According to DFT (r2SCAN), W_Ti in monoclinic Sc3Ti2TaN6 in C2/m (1 out of 6) has a DOS within ~0.4 eV of EF of 0.324 states/eV per atom.
According to DFT (PBEsol), tetragonal ordered Nb2W0.5Mo2.5 in P4/mmm has a heat of formation of -0.11 eV atom⁻¹.
According to HSE06+D3(BJ), Sn substituting for In (site 1 of 4) in In4Te2SeS in R3m (1 in 16) has a computed largest eigenvalue gap in the neighborhood of the Fermi level of 0.484 eV and a computed electronic gap between occupied and empty levels of 0.000 eV.
According to r2SCAN+D3(BJ)-ATM, Pd_Ti in tetragonal SrTiO3 in I4/mcm (1 out of 8) has a computed largest eigenvalue gap in the neighborhood of the Fermi level of 1.521 eV and a computed electronic gap between occupied and empty levels of 1.521 eV. Measurements on undoped SrTiO3 (perovskite, I4/mcm) find a band gap of 3.22 eV (single crystal, 8 K, photoluminescence).
According to DFT (PBEsol), La3SbO3 in C2/m has a volume of 21.5 Å^3/atom. Experiment gives it a volume of 22.02 Å³/atom (293 K, diffraction).
According to DFT (r2SCAN), neutral V_Ga (site 1 of 2) in rhombohedral ordered In0.75Ga0.25P in R3m (vs. pure elements, 48 atoms/cell) (remark: doubtful: it includes the strain energy of another functional's geometry) has a ΔEf of 4.69 eV.
At the DFT (PBEsol) level, the orthorhombic HfNb11(010) surface in Cmmm (film thickness 20.9 Å) shows a surface energy σ of 2.33 J m⁻².
According to hybrid DFT (HSE06), triclinic SbAsN2O2 in P1 has a computed electronic band gap of 3.10 eV.
According to optB88-vdW, Cu_Rh in cubic Ti5Rh3 in Im-3m (1 out of 12) (remark: doubtful: it includes the strain energy of another functional's geometry) has a substitutional energy of 1.58 eV.
At the hybrid DFT (HSE06) level, the orthorhombic LuAu3(100) surface in Pmmn (film thickness 9.8 Å) shows a work function Φ of 4.24 eV.
At the r2SCAN+SOC level, the tetragonal Pt3Cu4(101) surface in I4/mmm (film thickness 8.2 Å) shows a DOS within ~0.2 eV of EF of 0.707 states/eV per atom.
According to DFT (r2SCAN), tetragonal MgMoRh2 in P4/mmm has a lattice parameter a of 2.861 Å and a cell length c of 7.165 Å.